Within MEAM (force field), palladium in I4/mmm is found to have a volume of 14.7 Å³ per atom. In experiments on Pd (Fm-3m), the volume is 14.71 Å³/atom (diffraction).
Zr₄MnP in P4/mcc was studied in DFT-PBE, where its volume equals 19.0 Å³ per atom.
In₃Ga₂As₂Sb₃ in Cm (uniaxial [100] strain of +0.75%) was studied in DFT-PBEsol, where its volume equals 29.5 Å³ per atom.
LaCrIr in P2₁ was studied in DFT-PBE, where its volume equals 23.0 Å³ per atom.
Sc₂PtPdBi₂ in R3m was studied in RPBE, where its volume equals 23.7 Å³ per atom.
CaHg2P2 in I4/mmm was studied in PBE+D3(BJ), where its volume equals 22.3 Å³ per atom.
WLi in Pmma was studied in DFT-r2SCAN, where its volume equals 16.1 Å³ per atom.
Nb3Te4 in P63/m was studied in DFT-PBEsol, where its volume equals 25.3 Å³ per atom. Experiment gives it a volume of 25.69 Å³/atom (diffraction).
MnVNP in Cc ((001) plane strained biaxially by +0.8%) was studied in MACE-MPA-0 (machine-learned potential), where its volume equals 11.5 Å³ per atom.
Within MACE-MPA-0 (machine-learned potential), Zr₃NbTi₄Si₈ in Pmm2 ((001) plane strained biaxially by -0.8%) is found to have a volume of 16.0 Å³ per atom.
Within DFT-PBE, TaNbO₅ in Imma is found to have a volume of 14.1 Å³ per atom.
Within DFT-PBEsol, SrHF in F-43m is found to have a volume of 16.0 Å³ per atom.
Within DFT-PBE, Be₃AlPBi₂ in P6̄m2 (under 8 GPa) is found to have a volume of 18.1 Å³ per atom.
Within MACE-MPA-0 (machine-learned potential), BST50 in Amm2 is found to have a volume of 12.9 Å³ per atom.
HfSi₂N₄ in R3m was studied in DFT (LDA), where its volume equals 9.9 Å³ per atom.
wurtzite AlN in P63mc was studied in DFT-PBE, where its volume equals 10.7 Å³ per atom. In the lab, it shows a volume of 10.43 Å³/atom (diffraction).
Ta₂NbVO₁₀ in Pm ((100) plane strained biaxially by -1%) was studied in PET-OMat-S (machine-learned potential), where its volume equals 13.7 Å³ per atom.
Within SevenNet-0 (machine-learned potential), InGaN₂ in P3m1 is found to have a volume of 13.9 Å³ per atom.
Within MACE-MPA-0 (machine-learned potential), MgSc₂ZrO₆ in P2₁/c is found to have a volume of 11.4 Å³ per atom.
Within DFT-PBEsol, LiNbO3-type nickel titanate is found to have a volume of 9.8 Å³ per atom. Measurements on NiTiO3 (R-3) find a volume of 10.11 Å³/atom (diffraction).
Ba4FeNiO8 in Pc was studied in CHGNet 0.3.0 (machine-learned potential), where its volume equals 17.7 Å³ per atom.
Within rigid-ion Morse (force field), Mg₃ZnO₄ in R3m ((0001) plane strained biaxially by -1%) is found to have a volume of 9.3 Å³ per atom.
Within DFT-PBEsol, matlockite-type PbFBr is found to have a volume of 21.6 Å³ per atom. In experiments on it, the volume is 22.10 Å³/atom (diffraction).
In₂GaAlO₆ in P6̄m2 was studied in DFT-PBEsol, where its volume equals 11.2 Å³ per atom.